Calculated properties

| Crystal | Symmetry | Method | Remark | Result | experiment |
|---|---|---|---|---|---|
| Sr2CaWO6 (strontium calcium tungsten oxide) | Pmmn | GGA-PBEsol | without LO-TO splitting | maximum zone-center phonon frequency (no LO-TO splitting) 855 1/cm | Sr2CaWO6 (P21/c): highest zone-centre phonon 818 cm⁻¹ (powder, Raman) |
| Sn6SiC5 | Cm | r²SCAN | - | atomic volume 19 Å3/atom | - |
| Ca3PBi | P-6m2 | AM05 | - | atomic volume 36 Å3/atom | - |
| SnSi5 | I-4m2 | WC | - | calculated Eg (direct) 0.210 eV | - |